Relaxed structures from a DFT study of Pd on Ti's site in Pb2ZrTiO6 (R3m)

They can include metastable forms and reference structures, such as a clean host or a free molecule. Learned potentials proposed many of the starting structures, and made any amorphous part.

A periodic cell (O36Pb12PdTi5Zr6, charge -2, atomic moments summing to 2 μB), relaxed in r2SCAN with forces of up to 0.18 eV/Å left:
60
Lattice="5.7339 -6.621 -4.7477 -2.867 8.2762 -4.7477 5.7339 6.621 4.7477" pbc="T T T"
O 3.153 0.014 -7.734
O 4.121 2.757 -7.734
Pd 2.873 1.66 -6.31
O 5.592 -1.676 -5.274
O 4.376 5.693 -5.282
O 7.236 5.932 -5.3
O 4.631 0.988 -5.239
O 2.574 3.526 -5.239
O 1.473 6.049 -5.217
Pb 2.836 -1.543 -4.827
Pb 5.679 3.195 -4.836
Pb 0.114 3.343 -4.824
Zr 8.604 4.891 -3.9
Zr 5.744 -0.023 -3.844
Zr 2.878 4.995 -3.839
O 7.005 8.831 -2.958
O 7.189 -1.059 -2.851
O 5.998 1.748 -2.86
O 0.212 1.753 -2.858
O 3.073 6.775 -2.853
O 4.087 9.268 -2.869
O 3.086 -3.221 -2.814
O 4.107 -0.696 -2.843
O 4.28 3.9 -2.849
O 1.244 4.289 -2.843
O 6.995 4.275 -2.807
O 1.379 8.876 -2.846
Pb 8.604 1.634 -2.466
Pb 2.858 1.673 -2.491
Pb 5.748 -3.391 -2.432
Pb -0.051 6.661 -2.44
Pb 5.853 6.689 -2.444
Ti 2.871 -1.66 -1.482
Ti 8.592 -1.653 -1.492
Ti -0.002 3.325 -1.496
Ti 5.74 3.343 -1.509
Ti 2.889 8.247 -1.493
O 2.648 0.013 -0.58
O 8.395 0.016 -0.582
O 4.408 2.277 -0.604
O 1.552 2.664 -0.612
O 7.243 2.656 -0.556
O 2.655 9.902 -0.555
O 4.406 12.214 -0.572
O 10.147 2.338 -0.539
O 5.484 4.874 -0.473
O 7.17 7.066 -0.49
O 1.625 7.268 -0.496
O 4.395 7.595 -0.55
Pb 5.736 -0.011 -0.059
Pb 2.855 4.989 -0.064
Zr 2.912 1.683 0.828
Zr 8.557 1.713 0.849
Zr 5.726 6.622 0.897
O 3.081 3.418 1.875
O 7.123 5.529 1.905
O 4.095 5.917 1.906
O 4.285 10.524 1.909
Pb 5.734 3.339 2.288
Pb 5.734 6.617 4.722

A periodic cell (O36Pb12PdTi5Zr6), relaxed in r2SCAN with forces of up to 0.30 eV/Å left:
60
Lattice="5.7339 -6.621 -4.7477 -2.867 8.2762 -4.7477 5.7339 6.621 4.7477" pbc="T T T"
O 4.177 2.559 -7.582
Pd 2.869 1.655 -6.367
O 5.579 -1.668 -5.276
O 4.398 0.941 -5.281
O 2.747 3.327 -5.273
O 4.386 5.692 -5.278
O 1.488 5.897 -5.3
O 7.25 5.928 -5.309
Pb 2.933 -1.595 -4.818
Pb 5.63 3.248 -4.834
Pb 0.039 3.31 -4.799
Zr 5.778 -0.013 -3.858
Zr 8.586 4.924 -3.885
Zr 2.853 4.963 -3.867
O 3.027 -3.203 -2.869
O 4.137 -0.728 -2.853
O 5.803 1.76 -2.855
O 4.289 3.969 -2.851
O 3.018 6.715 -2.865
O 8.741 6.711 -2.867
O 1.442 8.924 -2.861
O 4.151 9.18 -2.853
O 7.176 -0.998 -2.829
O 1.271 4.195 -2.838
O 6.999 4.224 -2.82
O 7.174 8.962 -2.837
Pb 8.767 1.603 -2.482
Pb 2.994 1.667 -2.491
Pb 5.725 6.591 -2.45
Pb 5.713 -3.323 -2.434
Pb -0.013 6.646 -2.441
Ti 2.866 -1.656 -1.495
Ti 8.605 -1.671 -1.487
Ti 0.028 3.312 -1.492
Ti 5.789 3.304 -1.512
Ti 2.868 8.282 -1.494
O 4.347 2.362 -0.558
O 10.091 2.361 -0.564
O 2.713 -0.013 -0.544
O 8.494 -0.007 -0.542
O 1.454 2.566 -0.53
O 7.19 2.58 -0.508
O 5.554 4.956 -0.548
O 1.502 7.339 -0.546
O 7.227 7.316 -0.524
O 4.332 7.55 -0.55
O 2.738 9.93 -0.542
O 4.367 12.307 -0.546
Pb 2.936 4.98 -0.052
Pb 5.765 0.007 -0.043
Zr 2.898 1.669 0.85
Zr 8.601 1.667 0.862
Zr 5.782 6.62 0.851
O 3.029 3.422 1.878
O 7.153 5.598 1.917
O 4.151 5.909 1.881
O 5.778 8.369 1.889
O 4.295 10.607 1.899
Pb 5.757 3.327 2.285
Pb 5.77 6.607 4.607

A periodic cell (O36Pb12PdTi5Zr6, charge +2), relaxed in r2SCAN with forces of up to 0.34 eV/Å left:
60
Lattice="5.7339 -6.621 -4.7477 -2.867 8.2762 -4.7477 5.7339 6.621 4.7477" pbc="T T T"
O 4.323 2.194 -7.652
O 1.612 2.661 -7.555
Pd 2.87 1.644 -6.388
O 4.187 0.571 -5.356
O 5.953 -1.645 -5.325
O 3.244 3.307 -5.333
O 1.327 5.605 -5.308
O 7.044 5.626 -5.295
O 4.211 5.959 -5.297
Pb 2.905 -1.601 -4.823
Pb 5.673 3.278 -4.801
Zr 5.769 -0.024 -3.882
Zr 8.573 4.939 -3.896
Zr 2.857 4.975 -3.874
O 4.305 -1.046 -2.881
O 7.337 -0.722 -2.851
O 5.486 1.754 -2.893
O 1.433 3.904 -2.898
O 7.173 3.881 -2.865
O -1.272 4.315 -2.859
O 4.488 4.273 -2.871
O 8.251 6.711 -2.857
O 4.333 8.864 -2.884
O 1.631 9.219 -2.869
O 1.592 -0.705 -2.845
O 2.662 6.703 -2.849
Pb 5.79 -3.31 -2.473
Pb 2.912 1.632 -2.524
Pb 8.637 1.653 -2.475
Pb 0 6.561 -2.475
Pb 5.699 6.674 -2.434
Ti 2.875 -1.665 -1.506
Ti 8.6 -1.656 -1.487
Ti 0.023 3.293 -1.503
Ti 5.755 3.319 -1.509
Ti 2.855 8.28 -1.499
O 3.027 -0.006 -0.574
O 8.785 -0.005 -0.553
O 1.321 2.329 -0.557
O 4.214 2.64 -0.554
O 5.901 4.98 -0.583
O 4.205 7.316 -0.559
O 3.075 9.948 -0.567
O 7.052 2.332 -0.536
O 9.948 2.677 -0.538
O 1.354 7.645 -0.533
O 7.058 7.663 -0.53
O 4.192 12.612 -0.534
Pb 5.779 0.012 -0.077
Pb 2.907 4.931 -0.074
Pb 5.722 9.936 -0.085
Zr 2.913 1.644 0.845
Zr 8.615 1.679 0.859
Zr 5.74 6.626 0.869
O 2.653 3.386 1.878
O 8.355 3.405 1.898
O 4.329 5.58 1.897
O 5.476 8.382 1.897
Pb 5.751 3.32 2.259
Pb 5.784 6.586 4.554

A periodic cell (O36Pb12PdTi5Zr6, charge +2, atomic moments summing to 1.8 μB), relaxed in r2SCAN with forces of up to 0.31 eV/Å left:
60
Lattice="5.7339 -6.621 -4.7477 -2.867 8.2762 -4.7477 5.7339 6.621 4.7477" pbc="T T T"
O 4.346 2.162 -7.622
O 1.61 2.609 -7.563
Pd 2.876 1.634 -6.374
O 5.943 -1.65 -5.32
O 4.2 0.605 -5.327
O 3.177 3.302 -5.321
O 1.308 5.602 -5.278
O 7.045 5.621 -5.269
O 4.2 5.948 -5.28
Pb 5.68 3.288 -4.798
Zr 8.601 4.93 -3.883
Zr 2.864 4.957 -3.859
Zr 5.753 -0.024 -3.846
O 4.294 -1.051 -2.851
O 5.498 1.747 -2.864
O 1.466 3.849 -2.879
O -1.224 4.309 -2.857
O 4.32 8.822 -2.88
O 1.578 -0.732 -2.845
O 7.329 -0.735 -2.849
O 7.189 3.883 -2.841
O 4.484 4.268 -2.848
O 2.57 6.683 -2.833
O 8.317 6.689 -2.829
O 1.623 9.213 -2.845
Pb 5.799 -3.303 -2.455
Pb 2.899 1.635 -2.493
Pb 8.631 1.635 -2.46
Pb 0.029 6.593 -2.413
Pb 5.741 6.646 -2.447
Ti 2.884 -1.676 -1.495
Ti 8.614 -1.671 -1.471
Ti 0.007 3.28 -1.49
Ti 5.763 3.313 -1.496
Ti 2.859 8.285 -1.483
O 8.765 -0.021 -0.552
O 5.908 4.953 -0.551
O 4.188 7.281 -0.558
O 2.991 -0.022 -0.547
O 1.313 2.31 -0.533
O 7.052 2.315 -0.514
O 4.206 2.625 -0.542
O 9.946 2.65 -0.536
O 1.337 7.637 -0.525
O 7.054 7.652 -0.522
O 3.072 9.924 -0.538
O 4.179 12.595 -0.54
Pb 5.777 -0.001 -0.072
Pb 2.875 4.948 -0.058
Pb 8.605 4.987 -0.069
Pb 5.78 9.903 -0.082
Zr 2.925 1.653 0.853
Zr 8.613 1.655 0.865
Zr 5.732 6.609 0.878
O 2.635 3.373 1.897
O 8.357 3.382 1.909
O 4.313 5.552 1.899
O 5.476 8.361 1.906
Pb 5.779 3.332 2.283
Pb 5.828 6.588 4.555

A periodic cell (O36Pb12PdTi5Zr6, charge -4), relaxed in r2SCAN with forces of up to 0.12 eV/Å left:
60
Lattice="5.7339 -6.621 -4.7477 -2.867 8.2762 -4.7477 5.7339 6.621 4.7477" pbc="T T T"
O 4.292 2.505 -7.745
Pb 2.76 4.602 -7.292
O 4.355 0.137 -5.449
O 7.185 5.8 -5.365
Pd 3.386 1.903 -5.273
O 2.356 3.647 -5.299
O 4.35 5.666 -5.33
O 1.451 6.043 -5.191
O 5.925 -1.853 -5.052
Pb 5.65 3.29 -4.865
Pb 0.028 3.359 -4.823
Zr 5.684 -0.018 -3.908
Zr 8.585 4.836 -3.934
Zr 2.874 5.041 -3.834
O 8.638 6.683 -3.152
O 5.953 1.798 -2.967
O 7.171 9.077 -3.041
O 7.289 -0.779 -2.866
O 4.404 4.077 -2.859
O 2.944 6.813 -2.896
O 1.517 9.085 -2.89
O 3.038 -3.225 -2.794
O 4.156 -0.694 -2.778
O 1.387 4.174 -2.773
O 4.217 9.166 -2.817
Pb -0.377 6.83 -2.723
O 7.148 4.285 -2.632
Pb 6.249 6.928 -2.592
Pb 8.418 1.505 -2.496
Pb 2.741 1.592 -2.549
Ti 8.574 -1.682 -1.51
Ti 2.921 -1.635 -1.502
Ti -0.01 3.353 -1.48
Ti 5.681 3.384 -1.536
Ti 2.85 8.244 -1.533
O 4.35 2.309 -0.694
O 8.466 -0.025 -0.554
O 7.137 2.446 -0.609
O 10.059 2.444 -0.6
O 1.452 2.469 -0.586
O 1.413 7.418 -0.602
O 4.371 12.273 -0.593
O 2.745 -0.045 -0.504
O 7.109 7.083 -0.549
O 4.226 7.453 -0.495
O 2.842 9.875 -0.529
O 5.571 4.77 -0.34
Pb 8.45 5.106 -0.22
Pb 5.704 0.02 -0.066
Pb 2.692 5.021 -0.108
Pb 0.03 0.091 -0.028
Zr 2.933 1.732 0.78
Zr 8.511 1.755 0.81
Zr 5.633 6.629 0.845
O 2.895 3.476 1.799
O 5.852 8.406 1.815
O 7.154 5.665 1.917
O 4.186 5.791 1.971
O 4.417 10.816 1.961
Pb 5.771 3.501 2.265

A periodic cell (O36Pb12PdTi5Zr6, charge -3, atomic moments summing to 0.9 μB), relaxed in r2SCAN with forces of up to 0.14 eV/Å left:
60
Lattice="5.7339 -6.621 -4.7477 -2.867 8.2762 -4.7477 5.7339 6.621 4.7477" pbc="T T T"
O 4.29 2.513 -7.628
Pb 2.74 4.684 -7.287
O 4.394 0.154 -5.467
Pd 3.368 1.892 -5.44
O 7.153 5.757 -5.357
O 2.376 3.646 -5.324
O 4.337 5.685 -5.324
O 1.428 6.036 -5.203
O 5.939 -1.873 -5.062
Pb 0.077 3.344 -4.831
Pb 5.759 3.346 -4.816
Pb 5.751 -6.543 -4.722
Zr 5.712 -0.049 -3.9
Zr 8.627 4.853 -3.935
Zr 2.875 5.057 -3.841
O 8.602 6.67 -3.109
O 5.89 1.765 -2.987
O 7.148 9.084 -3.019
O 7.305 -0.798 -2.859
O 4.347 4.011 -2.891
O 2.952 6.81 -2.889
O 1.501 9.048 -2.896
O 3.023 -3.212 -2.806
O 4.14 -0.721 -2.817
O 1.368 4.179 -2.797
O 7.072 4.199 -2.796
O 4.189 9.18 -2.826
Pb -0.269 6.758 -2.689
Pb 8.432 1.516 -2.493
Pb 2.758 1.644 -2.492
Pb 6.256 6.938 -2.532
Ti 8.565 -1.678 -1.501
Ti 2.898 -1.628 -1.515
Ti -0.025 3.327 -1.49
Ti 5.677 3.381 -1.547
Ti 2.857 8.24 -1.521
O 4.33 2.35 -0.67
O 8.482 -0.021 -0.552
O 1.475 2.444 -0.611
O 10.057 2.435 -0.594
O 7.134 2.457 -0.64
O 1.432 7.378 -0.606
O 4.346 12.288 -0.597
O 2.731 -0.01 -0.534
O 7.175 7.19 -0.481
O 4.257 7.497 -0.492
O 2.736 9.878 -0.534
O 5.627 4.838 -0.433
Pb 8.479 5.129 -0.161
Pb 5.711 0.037 -0.05
Pb 2.703 4.985 -0.11
Zr 2.909 1.704 0.821
Zr 8.501 1.755 0.814
Zr 5.643 6.637 0.856
O 2.889 3.467 1.803
O 5.857 8.406 1.835
O 7.151 5.654 1.908
O 4.215 5.768 1.974
O 4.409 10.809 1.985
Pb 5.731 3.505 2.265

A periodic cell (O36Pb12PdTi5Zr6, charge -1, atomic moments summing to 1 μB), relaxed in r2SCAN with forces of up to 0.17 eV/Å left:
60
Lattice="5.7339 -6.621 -4.7477 -2.867 8.2762 -4.7477 5.7339 6.621 4.7477" pbc="T T T"
O 4.45 2.213 -7.779
O 1.609 2.613 -7.627
Pd 2.867 1.658 -6.355
O 5.882 -1.673 -5.296
O 4.223 0.623 -5.257
O 3.07 3.382 -5.284
O 1.346 5.703 -5.27
O 7.06 5.667 -5.271
O 4.218 5.946 -5.297
Pb 2.89 -1.548 -4.837
Pb 5.646 3.321 -4.826
Zr 5.735 -0.001 -3.883
Zr 8.594 4.949 -3.887
Zr 2.856 4.971 -3.869
O 4.285 -1.046 -2.877
O 7.317 -0.745 -2.876
O 5.547 1.741 -2.867
O 1.427 3.925 -2.856
O 4.461 4.225 -2.874
O 2.725 6.727 -2.856
O 1.664 9.223 -2.887
O 7.171 3.918 -2.842
O -1.294 4.235 -2.842
O 8.426 6.662 -2.828
O 4.356 8.89 -2.842
Pb 2.927 1.681 -2.508
Pb 8.614 1.684 -2.459
Pb -0.089 6.626 -2.475
Pb 5.835 -3.314 -2.449
Pb 5.727 6.702 -2.412
Ti 2.912 -1.652 -1.506
Ti 8.631 -1.643 -1.489
Ti 0.001 3.312 -1.499
Ti 5.762 3.343 -1.514
Ti 2.833 8.27 -1.496
O 3.019 0.028 -0.634
O 8.688 0.009 -0.56
O 1.332 2.349 -0.558
O 4.214 2.621 -0.619
O 1.332 7.596 -0.566
O 3.034 9.939 -0.562
O 7.059 2.362 -0.516
O 9.945 2.635 -0.544
O 5.817 4.941 -0.531
O 4.106 7.288 -0.496
O 6.841 7.595 -0.492
O 4.219 12.591 -0.527
Pb 0.151 0.032 -0.104
Pb 5.838 -0.014 -0.059
Pb 2.863 5.004 -0.065
Pb 5.786 9.861 -0.078
Zr 2.97 1.692 0.826
Zr 8.63 1.689 0.864
Zr 5.715 6.617 0.902
O 2.659 3.382 1.9
O 8.392 3.392 1.933
O 4.255 5.565 1.91
O 7.299 5.859 1.89
O 5.484 8.363 1.927
Pb 5.828 3.338 2.301

A periodic cell (O36Pb12PdTi5Zr6, charge +1, atomic moments summing to 0.9 μB), relaxed in r2SCAN with forces of up to 0.36 eV/Å left:
60
Lattice="5.7339 -6.621 -4.7477 -2.867 8.2762 -4.7477 5.7339 6.621 4.7477" pbc="T T T"
O 4.317 2.244 -7.632
O 1.598 2.632 -7.569
Pd 2.869 1.648 -6.384
O 5.916 -1.653 -5.318
O 4.203 0.61 -5.329
O 3.15 3.32 -5.313
O 1.337 5.639 -5.304
O 7.069 5.663 -5.297
O 4.228 5.944 -5.296
Pb 2.901 -1.594 -4.829
Pb 5.659 3.281 -4.824
Zr 5.766 -0.017 -3.88
Zr 8.583 4.931 -3.898
Zr 2.859 4.968 -3.875
O 4.298 -1.032 -2.877
O 1.588 -0.717 -2.854
O 7.332 -0.728 -2.854
O 5.511 1.75 -2.883
O 1.431 3.92 -2.879
O 7.174 3.908 -2.85
O 4.474 4.249 -2.867
O -1.274 4.281 -2.862
O 2.686 6.706 -2.859
O 8.336 6.709 -2.866
O 4.321 8.886 -2.885
O 1.617 9.207 -2.87
Pb 5.79 -3.309 -2.464
Pb 2.911 1.641 -2.514
Pb 8.634 1.654 -2.475
Pb -0.009 6.563 -2.473
Pb 5.703 6.654 -2.459
Ti 2.878 -1.663 -1.509
Ti 8.609 -1.655 -1.494
Ti 0.015 3.293 -1.503
Ti 5.754 3.319 -1.514
Ti 2.853 8.273 -1.503
O 3.007 -0.001 -0.573
O 8.771 -0.001 -0.56
O 1.324 2.337 -0.553
O 4.215 2.629 -0.553
O 5.877 4.964 -0.566
O 4.209 7.326 -0.559
O 3.054 9.943 -0.565
O 7.058 2.336 -0.536
O 9.95 2.652 -0.547
O 1.368 7.607 -0.54
O 7.064 7.628 -0.534
O 4.204 12.598 -0.542
Pb 5.773 0.007 -0.07
Pb 2.894 4.95 -0.071
Pb 5.745 9.914 -0.086
Zr 2.907 1.65 0.841
Zr 8.606 1.679 0.854
Zr 5.739 6.623 0.859
O 2.673 3.395 1.874
O 8.378 3.408 1.897
O 4.32 5.592 1.888
O 5.499 8.377 1.891
Pb 5.757 3.318 2.264
Pb 5.786 6.582 4.562

A periodic cell (O36Pb12PdTi5Zr6, charge +2), relaxed in r2SCAN with forces of up to 0.12 eV/Å left:
60
Lattice="5.7339 -6.621 -4.7477 -2.867 8.2762 -4.7477 5.7339 6.621 4.7477" pbc="T T T"
O 4.32 2.215 -7.65
Pd 2.895 1.639 -6.378
O 3.316 3.303 -5.359
O 5.892 -1.621 -5.339
O 4.268 0.77 -5.26
O 1.337 5.617 -5.27
O 7.073 5.674 -5.28
O 4.206 5.953 -5.267
Pb 2.888 -1.652 -4.799
Pb 5.544 3.016 -4.622
Zr 5.759 -0.106 -3.856
Zr 8.575 4.926 -3.904
Zr 2.84 5.024 -3.839
O 7.074 3.81 -3
O 4.282 -1.065 -2.866
O 7.311 -0.797 -2.851
O 1.409 3.922 -2.89
O 4.434 4.123 -2.902
O 4.298 8.88 -2.886
O 1.599 9.146 -2.873
O 5.482 1.668 -2.807
O 8.353 6.642 -2.78
O 7.297 9.161 -2.817
O 2.672 6.669 -2.746
Pb 5.873 -3.325 -2.474
Pb 2.861 1.61 -2.505
Pb 8.682 1.645 -2.49
Pb 0.006 6.614 -2.481
Pb 5.765 6.722 -2.46
Ti 2.888 -1.685 -1.491
Ti 8.614 -1.679 -1.464
Ti 0.021 3.29 -1.506
Ti 5.738 3.3 -1.47
Ti 2.89 8.336 -1.503
O 2.987 -0.011 -0.581
O 8.735 -0.003 -0.565
O 5.856 4.96 -0.601
O 3.073 9.985 -0.609
O 1.329 2.364 -0.524
O 7.072 2.365 -0.531
O 4.222 2.628 -0.517
O 9.957 2.648 -0.518
O 4.187 7.368 -0.514
O 7.091 7.619 -0.495
O 1.285 7.817 -0.464
O 4.21 12.576 -0.518
Pb 5.821 0.04 -0.081
Pb 5.723 9.934 -0.072
Pb 2.95 4.921 -0.047
Zr 2.917 1.636 0.859
Zr 8.64 1.671 0.864
Zr 5.754 6.633 0.858
O 2.669 3.355 1.923
O 8.384 3.39 1.907
O 4.301 5.584 1.876
O 7.291 5.85 1.908
O 4.403 10.802 1.885
O 5.534 8.33 1.959
Pb 5.781 3.356 2.259
Pb 5.817 6.586 4.558

A periodic cell (O36Pb12PdTi5Zr6, charge -1, atomic moments summing to 1 μB), relaxed in r2SCAN with forces of up to 0.22 eV/Å left:
60
Lattice="5.7339 -6.621 -4.7477 -2.867 8.2762 -4.7477 5.7339 6.621 4.7477" pbc="T T T"
O 4.191 2.536 -7.585
Pb 2.89 4.926 -7.127
Pd 2.842 1.617 -6.356
O 5.535 -1.675 -5.297
O 4.394 0.902 -5.271
O 1.491 5.928 -5.281
O 7.255 5.886 -5.346
O 2.895 3.475 -5.215
O 4.39 5.756 -5.248
Pb 5.409 3.215 -4.882
Pb 2.927 -1.613 -4.818
Zr 5.777 -0.032 -3.884
Zr 8.498 4.824 -3.926
Zr 2.802 4.976 -3.82
O 8.863 6.601 -3.053
O 3.035 -3.21 -2.883
O 4.111 -0.73 -2.866
O 5.695 1.733 -2.855
O 1.471 8.941 -2.86
O 7.151 8.923 -2.852
O 4.188 9.166 -2.875
O 7.151 -1.008 -2.814
O 4.283 4.011 -2.815
O 1.249 4.185 -2.816
O 6.999 4.167 -2.773
O 3.063 6.754 -2.848
Pb 3.029 1.599 -2.489
Pb 8.766 1.565 -2.485
Pb -0.2 6.536 -2.49
Pb 5.671 6.638 -2.438
Ti 2.869 -1.695 -1.501
Ti 8.607 -1.686 -1.494
Ti 0.024 3.276 -1.494
Ti 5.766 3.299 -1.514
Ti 2.816 8.228 -1.511
O 8.514 -0.005 -0.566
O 4.306 2.341 -0.567
O 10.052 2.382 -0.59
O 4.352 7.528 -0.56
O 2.824 9.898 -0.6
O 4.401 12.223 -0.597
O 2.679 -0.036 -0.545
O 7.14 2.523 -0.506
O 1.422 2.559 -0.51
O 5.518 4.909 -0.505
O 7.195 7.244 -0.498
O 1.526 7.333 -0.498
Pb 5.803 0.029 -0.052
Pb 5.685 9.901 -0.055
Pb 2.945 4.929 -0.047
Zr 8.63 1.656 0.849
Zr 2.887 1.63 0.857
Zr 5.779 6.595 0.859
O 4.305 10.585 1.835
O 2.976 3.402 1.877
O 7.139 5.567 1.927
O 4.11 5.894 1.865
O 5.739 8.344 1.906
Pb 5.797 3.259 2.255
Pb 5.783 6.502 4.637

A periodic cell (O36Pb12PdTi5Zr6, charge -4), relaxed in r2SCAN with forces of up to 0.13 eV/Å left:
60
Lattice="5.7339 -6.621 -4.7477 -2.867 8.2762 -4.7477 5.7339 6.621 4.7477" pbc="T T T"
Pb 2.86 1.624 -9.432
O 4.339 2.442 -7.743
Pb 2.938 4.432 -7.289
O 7.187 5.737 -5.363
O 5.719 -1.641 -5.298
O 4.681 0.939 -5.342
Pd 2.662 1.089 -5.293
O 1.401 5.78 -5.252
O 3.167 3.523 -5.248
O 4.329 6.061 -5.127
Pb 5.514 3.119 -4.968
Pb 2.917 8.2 -4.796
Zr 8.535 4.845 -3.964
Zr 5.752 -0.082 -3.864
Zr 2.842 4.978 -3.835
O 7.272 9.182 -3.062
O 8.687 6.588 -2.992
O 4.168 -0.867 -2.86
O 5.457 1.738 -2.856
O 2.724 6.764 -2.871
O 4.357 8.839 -2.925
O 7.328 -0.791 -2.834
O 7.175 3.905 -2.844
O 1.416 3.956 -2.838
O 4.412 4.242 -2.763
O 1.566 9.152 -2.81
Pb 2.944 1.579 -2.581
Pb -0.421 6.77 -2.623
Pb 5.684 6.812 -2.558
Pb 8.694 1.674 -2.487
Ti 5.745 3.363 -1.558
Ti 2.922 -1.666 -1.505
Ti 8.556 -1.672 -1.503
Ti 0.022 3.327 -1.507
Ti 2.786 8.211 -1.494
O 8.765 0.026 -0.653
O 6.418 7.843 -0.684
O 7.07 2.322 -0.612
O 9.956 2.572 -0.628
O 5.994 4.961 -0.565
O 4.076 7.101 -0.581
O 3.146 9.852 -0.591
O 4.316 12.437 -0.567
O 2.978 -0.009 -0.54
O 1.336 2.498 -0.476
O 4.325 2.714 -0.454
O 1.483 7.557 -0.392
Pb 5.691 10.095 -0.169
Pb 2.888 5.029 -0.11
Pb 8.513 5.035 -0.146
Zr 2.971 1.716 0.804
Zr 8.561 1.728 0.789
Zr 5.735 6.669 0.838
O 4.273 5.542 1.766
O 4.413 10.75 1.841
O 7.193 5.683 1.911
O 8.528 3.334 1.983
O 2.711 3.353 1.999
O 5.58 8.312 1.962
Pb 5.774 3.553 2.227

A periodic cell (O78Pb26PdTi12Zr13, charge -2, atomic moments summing to 2 μB), relaxed in r2SCAN:
130
Lattice="11.4679 -3.3105 4.7477 8.6009 1.6552 -9.4954 2.867 8.2762 9.4954" pbc="T T T"
Pd 8.605 1.659 -6.317
O 10.361 0.959 -5.262
O 8.32 3.536 -5.267
O 13.108 0.667 -5.224
Pb 11.409 3.198 -4.814
Zr 17.159 0.047 -3.905
Zr 11.478 -0.027 -3.845
Zr 8.623 4.99 -3.842
O 18.501 -1.094 -2.983
O 15.577 -0.732 -2.898
O 11.69 1.74 -2.85
O 5.921 1.766 -2.876
O 10.041 3.921 -2.876
O 12.922 -1.057 -2.846
O 17.364 1.743 -2.814
O 12.745 4.224 -2.842
O 6.99 4.28 -2.849
Pb 8.596 1.642 -2.455
Pb 11.518 6.634 -2.464
Pb 14.335 1.65 -2.45
Ti 14.333 -1.665 -1.497
Ti 5.75 3.338 -1.504
Ti 11.485 3.29 -1.503
Ti 17.223 3.317 -1.491
O 2.727 -0.012 -0.557
O 8.451 -0.003 -0.577
O 14.198 0.004 -0.574
O 10.113 2.335 -0.591
O 4.414 2.351 -0.577
O 15.833 2.4 -0.556
O 7.271 2.619 -0.593
O 12.973 2.605 -0.551
O 11.308 4.933 -0.572
O 17.027 5.006 -0.598
O 12.977 7.261 -0.621
O 18.668 2.739 -0.474
O 10.088 7.572 -0.55
Pb 17.337 -0.002 -0.068
Pb 14.36 4.929 -0.056
Pb 5.767 -0.023 -0.036
Pb 11.501 0.003 -0.039
Pb 8.581 4.942 -0.029
Zr 2.925 1.694 0.849
Zr 8.617 1.644 0.865
Zr 14.374 1.643 0.874
Zr 11.47 6.554 0.851
Zr 17.181 6.619 0.873
O 7 0.939 1.847
O 12.749 0.912 1.845
O 1.271 1.084 1.763
O 8.769 3.401 1.845
O 18.625 5.593 1.845
O 11.778 8.289 1.767
O 11.636 -1.552 1.872
O 4.294 0.63 1.908
O 15.774 0.638 1.913
O 10.06 0.66 1.879
O 3.024 3.442 1.869
O 14.485 3.384 1.886
O 20.238 3.458 1.896
O 7.178 5.585 1.883
O 12.932 5.584 1.868
O 15.631 5.819 1.882
O 9.884 5.88 1.924
Pb 8.596 -1.674 2.281
Pb 14.331 -1.62 2.284
Pb 5.763 3.315 2.3
Pb 11.489 3.285 2.309
Pb 17.221 3.338 2.29
Pb 14.233 8.293 2.315
Pb 8.676 8.358 2.32
Ti 14.338 4.961 3.249
Ti 20.082 4.969 3.249
Ti 5.718 -0.011 3.254
Ti 11.482 0.002 3.252
Ti 8.601 4.974 3.261
O 7.286 -0.656 4.139
O 13.026 -0.676 4.121
O 7.24 3.943 4.149
O 19.884 6.653 4.12
O 10.136 -0.928 4.193
O 5.58 1.643 4.178
O 17.088 1.644 4.21
O 11.379 1.657 4.179
O 12.965 4.021 4.177
O 18.691 4.04 4.177
O 10.086 4.208 4.182
O 15.818 4.215 4.195
O 4.378 4.27 4.174
O 14.252 6.596 4.19
O 9.995 8.752 4.237
O 8.389 6.509 4.279
Pb 8.601 1.707 4.701
Pb 14.342 1.718 4.704
Pb 5.74 6.609 4.696
Pb 17.185 6.628 4.698
Pb 11.4 6.723 4.698
Zr 5.71 3.286 5.612
Zr 11.474 3.33 5.636
Zr 17.225 3.325 5.634
Zr 8.578 8.277 5.653
O 7.178 2.303 6.598
O 12.953 2.369 6.622
O 9.875 2.571 6.626
O 15.631 2.583 6.631
O 5.905 5.051 6.59
O 11.598 5.064 6.648
O 17.333 5.055 6.646
O 4.276 7.238 6.636
O 6.949 7.526 6.639
O 12.724 7.534 6.627
O 10.012 7.243 6.659
Pb 14.351 4.941 7.048
Pb 8.57 4.963 7.031
Pb 11.497 -0.081 7.066
Ti 14.34 1.661 7.995
Ti 5.731 6.633 7.997
Ti 11.461 6.598 7.999
O 12.966 0.772 8.937
O 14.232 3.322 8.934
O 7.225 5.915 8.93
O 12.962 5.91 8.935
O 18.684 5.889 8.932
O 10.103 5.683 8.952
O 15.834 5.695 8.952
Pb 11.447 3.298 9.444
Zr 14.332 4.964 10.377
O 12.734 4.246 11.381
O 8.787 6.718 11.371
Pb 14.343 4.966 14.228
